Simulation summary

According to DFT (PBEsol), a sheet of Bi3SbSe6 (+2% in-plane uniaxial strain perpendicular to the shortest lattice vector) has a length of lattice vector a of 4.063 angstrom, a b of 7.221 angstrom, a mean NN distance of 2.849 angstrom, a vertical distance between the top and bottom atoms of 6.907 angstrom, a shortest Se–neighbor distance in the first coordination shell of 2.741 angstrom and a longest Se–X distance (X = first-shell neighbor) of 3.091 angstrom.
At the PBE+U level, Al8Tc4Gd (space group I4/mmm, No. 139) shows a length of lattice vector a of 9.023 angstrom and a unit-cell edge length c of 5.219 angstrom.
At the DFT (PBEsol) level, cubic perovskite lanthanum titanium trioxide (at 4 GPa) shows a length of lattice vector a of 3.883 angstrom, a density of 6.658 g cm⁻³, a mean NN distance of 2.102 angstrom and an average distance from the La site to its 12 nearest neighbors of 2.746 angstrom. Measurements on LaTiO3 (Pm-3m) at ambient pressure find a = 3.92 Å (diffraction).
At the DFT (PBE) level, AlFeLa2O6 (space group P4/mmm, No. 123) shows a length of lattice vector a of 3.821 angstrom, a unit-cell edge length c of 7.711 angstrom, a density of 6.736 g cm⁻³ and a mean NN distance of 2.064 angstrom.
At the DFT (r2SCAN) level, Lu2Y2La2O9 (space group P3m1, No. 156) (+1.2% uniaxial strain parallel to [0001]) shows a length of lattice vector a of 3.715 angstrom, a unit-cell edge length c of 17.93 angstrom, a density of 7.360 g cm⁻³, a mean NN distance of 2.302 angstrom, a shortest La–neighbor distance in the first coordination shell of 2.271 angstrom and a longest La–X distance (X = first-shell neighbor) of 2.710 angstrom.
At the DFT (PBE) level, AlPO4 (space group P21) shows a length of lattice vector a of 5.087 angstrom, a b of 8.487 angstrom, a unit-cell edge length c of 5.161 angstrom, a density of 2.088 g cm⁻³, a mean NN distance of 1.573 angstrom and an angle β between the conventional lattice vectors a and c of 119.5 deg. In the lab, AlPO4 (berlinite, P3121) shows a density of 2.56 g/cm³.
At the DFT (PBE) level, Zn2CdO3 (space group Cmc21, No. 36) (+2% (001) biaxial strain) shows a length of lattice vector a of 3.447 angstrom, a b of 18.18 angstrom, a unit-cell edge length c of 5.376 angstrom, a density of 5.739 g cm⁻³, a mean NN distance of 2.047 angstrom and a shortest O–neighbor distance in the first coordination shell of 1.992 angstrom.
According to DFT (PBEsol), BFO (space group R3c, No. 161) (magnetic ordering: ferromagnetic) has a length of lattice vector a of 5.471 angstrom, a unit-cell edge length c of 13.40 angstrom, a density of 8.975 g cm⁻³ and a mean NN distance of 2.035 angstrom. As measured, BiFeO3 (rhombohedral R3c) has a density of 8.33 g/cm³ (powder, X-ray density, XRD Rietveld). As measured, BiFeO3 (R3c) has a = 5.579, c = 13.869 Å (298 K, diffraction).
According to DFT (PBEsol), VTiGe4 (space group F222, No. 22) (-0.8% (001) biaxial strain) has a length of lattice vector a of 4.865 angstrom, a b of 8.350 angstrom, a unit-cell edge length c of 8.692 angstrom, a density of 7.324 g cm⁻³, a mean NN distance of 2.585 angstrom and a shortest V–neighbor distance in the first coordination shell of 2.588 angstrom.
At the DFT (PBEsol) level, GeBiSbTe4 (space group I-4m2, No. 119) shows a length of lattice vector a of 6.080 angstrom, a unit-cell edge length c of 11.92 angstrom, a density of 6.888 g cm⁻³ and a mean NN distance of 2.991 angstrom.
At the DFT (PBEsol) level, AlIn6As5Sb2 (space group Cm, No. 8) (-1% uniaxial strain parallel to [010]) shows a length of lattice vector a of 14.47 angstrom, a b of 4.307 angstrom, a unit-cell edge length c of 13.09 angstrom, a density of 5.460 g cm⁻³, a mean NN distance of 2.614 angstrom and a shortest Sb–neighbor distance in the first coordination shell of 2.670 angstrom.
According to DFT (PBEsol), V2TaNbO8 (space group Imm2) (no spin) has a length of lattice vector a of 6.600 angstrom, a b of 6.626 angstrom, a unit-cell edge length c of 5.810 angstrom, a density of 6.584 g cm⁻³ and a mean NN distance of 1.934 angstrom.
At the DFT (r2SCAN) level, AlB2-type lutetium diboride (space group P6/mmm, No. 191) shows a length of lattice vector a of 3.236 angstrom, a unit-cell edge length c of 3.700 angstrom, a density of 9.728 g cm⁻³, a mean NN distance of 2.122 angstrom, a shortest B–neighbor distance in the first coordination shell of 1.868 angstrom and a longest B–X distance (X = first-shell neighbor) of 1.868 angstrom. As measured, it has a = 3.244, c = 3.706 Å (diffraction) and a density of 9.76 g/cm³ (AlB2 type, calculated from lattice constants).
According to PBE+D3(BJ), WPtS4 (space group P-6m2) (-1% biaxial strain in the (0001) plane) has a length of lattice vector a of 3.213 angstrom, a unit-cell edge length c of 11.95 angstrom, a density of 7.880 g cm⁻³, a mean NN distance of 2.418 angstrom, a shortest W–neighbor distance in the first coordination shell of 2.421 angstrom and a longest W–X distance (X = first-shell neighbor) of 2.421 angstrom.
At the DFT (PBE) level, ordered Sc0.5Ga0.5N (space group P3m1, No. 156) (-1% (11-20) biaxial strain) shows a length of lattice vector a of 3.374 angstrom, a unit-cell edge length c of 5.260 angstrom, a density of 4.528 g cm⁻³, a mean NN distance of 1.997 angstrom, a shortest N–neighbor distance in the first coordination shell of 1.959 angstrom and a longest N–X distance (X = first-shell neighbor) of 2.145 angstrom.
At the PBE+D3(BJ) level, CuCoSb6 (space group Pmn21, No. 31) (+4.5% uniaxial strain parallel to [010]) shows a length of lattice vector a of 3.992 angstrom, a b of 8.605 angstrom, a unit-cell edge length c of 10.52 angstrom, a density of 7.841 g cm⁻³, a mean NN distance of 2.650 angstrom and a shortest Co–neighbor distance in the first coordination shell of 2.589 angstrom.
At the DFT (LDA) level, ordered NiGe0.5Si0.5 (space group Pmc21, No. 26) (-1.5% (001) biaxial strain) shows a length of lattice vector a of 3.344 angstrom, a b of 5.495 angstrom, a unit-cell edge length c of 5.229 angstrom, a density of 7.540 g cm⁻³, a mean NN distance of 2.267 angstrom and a shortest Ni–neighbor distance in the first coordination shell of 2.244 angstrom.
At the DFT (PBE) level, copper indium oxide (space group P4mm, No. 99) shows a length of lattice vector a of 4.000 angstrom, a unit-cell edge length c of 3.324 angstrom, a density of 6.568 g cm⁻³, a mean NN distance of 2.074 angstrom and a min. NN distance for Cu of 2.014 angstrom.
At the DFT (PBEsol) level, AlFeMnAs (space group P21, No. 4) (-1% uniaxial strain parallel to [100]) shows a length of lattice vector a of 4.578 angstrom, a b of 4.655 angstrom, a unit-cell edge length c of 4.690 angstrom, a density of 7.077 g cm⁻³, a mean NN distance of 2.346 angstrom and a shortest Mn–neighbor distance in the first coordination shell of 2.363 angstrom.
At the DFT (PBE) level, ordered Ge0.5Si0.5O2 (space group C2, No. 5) (-4.5% uniaxial strain parallel to [001]) shows a length of lattice vector a of 4.986 angstrom, a b of 9.096 angstrom, a unit-cell edge length c of 8.131 angstrom, a density of 2.967 g cm⁻³, a mean NN distance of 1.651 angstrom and a shortest O–neighbor distance in the first coordination shell of 1.610 angstrom.
At the r2SCAN+D3(BJ) level, trigonal selenium (space group P3221, No. 154) (at 2 GPa) shows a length of lattice vector a of 4.085 angstrom, a unit-cell edge length c of 5.069 angstrom, a density of 5.370 g cm⁻³, a mean NN distance of 2.398 angstrom, a shortest Se–neighbor distance in the first coordination shell of 2.398 angstrom and a longest Se–X distance (X = first-shell neighbor) of 2.398 angstrom. Experimentally, Se (trigonal chain structure, P3121) at ambient pressure has a = 4.368, c = 4.958 Å (x-ray diffraction). Experimentally, Se (α, blue, hexagonal, P3121) at ambient pressure has a density of 4.79 g/cm³ (293 K).
At the PBE+U level, Ni2Pr3BaO8 (space group Amm2, No. 38) shows a length of lattice vector a of 5.479 angstrom, a b of 5.441 angstrom and a unit-cell edge length c of 12.78 angstrom.
According to DFT (PBEsol), ordered Mg0.25Cd0.5Hg0.25Te (space group Pm, No. 6) (-0.75% uniaxial strain parallel to [010]) has a length of lattice vector a of 6.497 angstrom, a b of 4.563 angstrom, a unit-cell edge length c of 9.179 angstrom, a density of 5.859 g cm⁻³, a mean NN distance of 2.798 angstrom and a shortest Hg–neighbor distance in the first coordination shell of 2.817 angstrom.
According to DFT (PBEsol), wurtzite indium(III) nitride (space group P63mc, No. 186) has a length of lattice vector a of 3.531 angstrom, a unit-cell edge length c of 5.704 angstrom, a density of 6.947 g cm⁻³, a mean NN distance of 2.152 angstrom, a shortest In–neighbor distance in the first coordination shell of 2.152 angstrom and a longest In–X distance (X = first-shell neighbor) of 2.161 angstrom. In the lab, InN (P63mc) shows a = 3.548 Å (hexagonal, unstrained) and a density of 6.88 g/cm³ (hexagonal, 298 K).
At the DFT (PBEsol) level, HfGe (space group Fm-3m, No. 225) shows a length of lattice vector a of 5.380 angstrom, a density of 10.71 g cm⁻³ and a mean NN distance of 2.690 angstrom.
At the DFT (PBE) level, CrHo3B7 (space group Cmcm, No. 63) shows a length of lattice vector a of 3.427 angstrom, a b of 15.75 angstrom and a unit-cell edge length c of 9.315 angstrom. When CrHo3B7 (Cmcm) is measured, a = 3.422, b = 15.714, c = 9.303 Å (diffraction, on the paper's own axes).
At the DFT (PBEsol) level, Pb2ZrNbO6 (space group P4/mmm) (+2% uniaxial strain along [001]) shows a length of lattice vector a of 4.067 angstrom, a unit-cell edge length c of 8.328 angstrom, a density of 8.373 g cm⁻³, a mean NN distance of 2.199 angstrom, a shortest O–neighbor distance in the first coordination shell of 2.022 angstrom and a longest O–X distance (X = first-shell neighbor) of 2.142 angstrom.
According to DFT (PBEsol), InCuAg2 (space group P3m1, No. 156) has a length of lattice vector a of 2.949 angstrom, a unit-cell edge length c of 27.39 angstrom, a density of 9.514 g cm⁻³ and a mean NN distance of 2.758 angstrom.
At the DFT (r2SCAN) level, VNb4Se8 (space group P63/mmc, No. 194) (at 4 GPa) shows a length of lattice vector a of 6.884 angstrom, a unit-cell edge length c of 12.53 angstrom, a density of 6.808 g cm⁻³, a mean NN distance of 2.532 angstrom, a shortest Se–neighbor distance in the first coordination shell of 2.503 angstrom and a longest Se–X distance (X = first-shell neighbor) of 2.606 angstrom. Experimentally, VNb4Se8 (Co1/4NbSe2 type, P63/mmc) at ambient pressure has c = 12.66 Å (powder).
According to DFT (PBEsol), Ru2NbTi (space group P4/mmm, No. 123) has a length of lattice vector a of 3.056 angstrom, a unit-cell edge length c of 6.310 angstrom, a density of 9.661 g cm⁻³ and a mean NN distance of 2.651 angstrom.
According to DFT (PBEsol), HgBaF2Cl2 (space group R-3m, No. 166) has a length of lattice vector a of 5.172 angstrom, a unit-cell edge length c of 19.42 angstrom, a density of 4.947 g cm⁻³ and a mean NN distance of 2.396 angstrom.
At the PBE+D3(BJ) level, V2Hf3S2Se8 (space group P3m1, No. 156) (+0.8% uniaxial strain parallel to [1-100]) shows a length of lattice vector a of 3.587 angstrom, a unit-cell edge length c of 29.28 angstrom, a density of 6.819 g cm⁻³, a mean NN distance of 2.563 angstrom, a shortest V–neighbor distance in the first coordination shell of 2.401 angstrom and a longest V–X distance (X = first-shell neighbor) of 2.562 angstrom.